r2SCAN meta-GGA predicts that ordered LiIn$_{0.5}$Al$_{0.5}$Se$_{0.75}$S$_{1.25}$ (space group P1) (remark: doubtful: it includes the strain energy of another functional's geometry) has a formation enthalpy of -1.26 eV/atom.
In experiments on Ti3Al (P63/mmc), the formation enthalpy is -0.26 eV/atom. HSE06 hybrid DFT predicts that Ti$_{3}$Al (space group Pm$\bar{3}$n) has a formation enthalpy of -0.18 eV/atom.